Calculated properties

DFT (PBE) gives aluminium an average volume per atom of 16.4 Å3/atom. When it is measured, the volume is 16.41 Å³/atom (diffraction).

GFN1-xTB (tight binding) predicts that zinc-blende InP (F-43m) has an average volume per atom of 26.7 Å3/atom. In the lab, InP (F-43m) shows a volume of 25.03 Å³/atom (diffraction).